crystal	symmetry	system	functional	remark	result	measured
L12 Mn₃Ge	-	-1% biaxial strain in the (001) plane	HSE06	doubtful	strain energy 1.165 meV atom⁻¹; average in-plane normal stress (+ tensile, − compressive) -1.224 GPa	-
In2GaSb3	Imm2	-	PBEsol	-	E_form -0.1 eV atom⁻¹	-
Fr₃HF₂	P3̄m1	-	HISS	-	computed bandgap energy 4.0 eV	-
Rb₂CdThSe₄	P2/m	-	PET-OMat-S (machine-learned potential)	-	bulk modulus K 31 GPa	-
MgZnAl	I4mm	-	PBEsol	-	E_form 0.0 eV atom⁻¹	-
Ni₂CuAl	P4/mmm	-	PBEsol	-	volume per atom 11 A^3/atom	-
Y₂NiZnSi₂	Pmm2	-	PBEsol	-	volume per atom 18 A^3/atom	-
Sr₂CuO₂F₂	I4/mmm	-	BLYP	-	average DOS within approximately ±0.2 eV of the Fermi level 0.103 states/eV per atom	-
W₂VSi₂Ge	Cmmm	-	r²SCAN+D3(BJ)	-	E_form 0.1 eV atom⁻¹	-
MgGaAlSeS₂Te	P1	+1.6% biaxial strain in the (001) plane	PET-OMat-S+D3(BJ) (machine-learned potential)	-	volume per atom 25 A^3/atom	-
CsRbCu₄V₂S₈	Pm	-	r2SCAN	-	reciprocal of the direction-averaged inverse hole effective mass 1.337 m0; frequency of the highest optical mode at Γ in the computed cell 485.6 cm⁻¹; alloy formation enthalpy from the Ama2 parent compounds RbCu₂VS₄ and CsCu₂VS₄ 1.200 meV atom⁻¹	-
2H-tungsten disulfide	-	-4.5% uniaxial strain along [1-100]	rev-vdW-DF2	without LO-TO splitting	highest optical phonon frequency at Γ 437 cm⁻¹	WS2 (P63/mmc): highest zone-centre phonon = 438 cm⁻¹ (at 300 K, by infrared reflectance, on a pressed pellet)
CaIn₄Bi₂	C2/m	-	HSE06	without LO-TO splitting	highest optical phonon frequency at Γ 151 cm⁻¹	-
KCaScF₆	P6̄	-	AK13	-	average high-frequency dielectric constant 2.385; long-wavelength index of refraction (isotropic average) 1.544; ne − no 0.048	-
rutile SnO2	P42/mnm	-	LAK	-	volume per atom 12 A^3/atom	volume = 11.92 Å³/atom (diffraction)
BeZnS₂	P4̄m2	+3% uniaxial strain along [001], other dimensions held	HSE06	-	computed minimum direct band gap 4.297 eV	-